tetragonal PbSbO$_2$Br in I4mm by hybrid DFT (HSE06) -> calculated band gap 2.2 eV [measured: PbSbO2Br (alloy, I4/mmm): band gap = 2.67 eV (UV/Vis diffuse reflectance)]
orthorhombic Pd$_3$Bi in Pmmn, on the lattice of Pd3Sn by PET-MAD-S 1.6 (machine-learned potential) (remark: without LO-TO splitting) -> top optical phonon 200 cm⁻¹
orthorhombic HfYB$_4$ in Pmmm by DFT (r2SCAN) -> volume 11 Å³ per atom
trigonal Mo$_2$RuAl$_9$ in P312 by PET-MAD-S 1.6 (machine-learned potential) -> bulk modulus 138 GPa
orthorhombic Ga$_2$AlP$_2$Sb in Imm2 by MACE-MPA-0 (machine-learned potential) -> shear modulus (Hill average) 37.28 GPa, Young's modulus (Hill average) 95.20 GPa, Poisson's ratio (Hill average) 0.277, Vickers hardness (empirical estimate) 5.629 GPa, longitudinal speed of sound in a polycrystal 5.410 km/s, transverse speed of sound in a polycrystal 3.005 km/s
orthorhombic Nb$_8$Ga in Fmmm by rev-vdW-DF2 -> density of states within about 0.2 eV of the Fermi level 0.927 states/eV per atom
tetragonal BeMgCd$_2$Te$_4$ in P-42m by SevenNet-l3i5 (machine-learned potential) -> transverse speed of sound in a polycrystal 1.727 km/s, elastic Debye temperature 181.0 K
hexagonal Hf$_4$AsN$_2$S in P-6m2 by DFT (r2SCAN) -> density of states within about 0.2 eV of the Fermi level 0.358 states/eV per atom